DFT results

Task: estimate the HISS result for the Sc2FeSi2 (010) surface [C2/m] (film thickness 5.9 Å).
Answer: magnetization M 0.45 μB per atom

Task: estimate the DFT (PBEsol) result for the neutral H interstitial in Be12W [I4/mmm] (calculated in a cell of 52 atoms).
Answer: electronic density of states near the Fermi level (within about 0.4 eV) 0.162 states/eV per atom

Task: estimate the r2SCAN meta-GGA result for a Nb substitutional on Ge in thortveitite-type Sc2Ge2O7 (1 of 6 replaced).
Answer: cell spin magnetic moment 1 Bohr magnetons and highest spin magnetic moment among all atomic sites 0.420 Bohr magnetons

Task: estimate the MACE-MPA-0 (machine-learned potential) result for HgZnSe2 [Pna2_1].
Answer: mean atomic volume 27.0 Å^3/atom

Task: estimate the HSE06 hybrid DFT result for the Y2Ni6B (111) surface [Fm-3m] (film thickness 8.9 Å).
Answer: electronic density of states near the Fermi level (within about 0.2 eV) 0.421 states/eV per atom

Task: estimate the r2SCAN meta-GGA result for a (001) slab of Ge3Te4 (approximately 12 Å thick, with S on the outermost Te sites) (remark: doubtful).
Answer: electronic density of states near the Fermi level (within about 0.2 eV) 0.334 states/eV per atom

Q: What does PBEsol+SOC give for V3FePt12 [P4/mmm]?
A: The electronic density of states near the Fermi level (within about 0.4 eV) is 1.109 states/eV per atom, the highest spin magnetic moment among all atomic sites is 3.216 Bohr magnetons and the maximum absolute local orbital moment is 0.087 Bohr magnetons.

Q: What does MVS give for Ge2O3 [R-3]?
A: The calculated Eg is 3.32 eV.

Q: What does BEEF-vdW give for a Ca substitutional on La (next to 8 Ge and 4 Pt) in La2PtGe3 [Pmm2] (1 of 8 replaced) (remark: doubtful: it includes the strain energy of another functional's geometry)?
A: The ΔE_sub is 0.77 eV.

Q: What does r2SCAN meta-GGA give for a neutral Pt vacancy (next to 5 Al and 3 Ni) in Pt2NiAl3 [R3m] (24-atom cell)?
A: The average outward relaxation of the first-neighbor shell around the defect is -0.216 angstrom and the maximum host-atom displacement is 0.340 angstrom.

Q: What does HISS give for Si substituting for Ge in PuGe3 [Pm-3m] (8.33% Si) (remark: not the ground state; doubtful: the cells may be in different spin or electronic states, so their differences needn't come from the stated change)?
A: The electronic density of states near the Fermi level (within about 0.4 eV) is 0.425 states/eV per atom, the spin polarisation near the Fermi level is 10.32 %, the cell spin magnetic moment is 19.91 Bohr magnetons and the highest spin magnetic moment among all atomic sites is 4.718 Bohr magnetons.

Task: estimate the r2SCAN meta-GGA result for a (110) slab of Ti3Fe2Pd (≈8-Å-thick layer with the outermost Fe substituted by Mn, indices in the ordered crystal's lattice basis).
Answer: electron work function 4.53 eV

Q: What does r2SCAN meta-GGA give for a neutral S vacancy in Co2AuS4 [I4_1/amd] (calculated in a cell of 28 atoms)?
A: The electronic density of states near the Fermi level (within about 0.4 eV) is 0.393 states/eV per atom.

Task: estimate the r2SCAN meta-GGA result for the Ti3TaIn2 (110) surface [P4/mmm] (film thickness 7.0 Å).
Answer: electron work function 4.41 eV

Q: What does r2SCAN meta-GGA give for the Ta5Mo2 (101) surface [I4/mmm] (film thickness 9.6 Å)?
A: The electronic density of states near the Fermi level (within about 0.2 eV) is 0.805 states/eV per atom.

Q: What does DFT (PBEsol) give for ZrBi [P4/nmm]?
A: The mean atomic volume is 24.5 Å^3/atom.
In the lab, ZrBi (Cmcm) shows a volume of 24.80 Å³/atom (293 K, diffraction).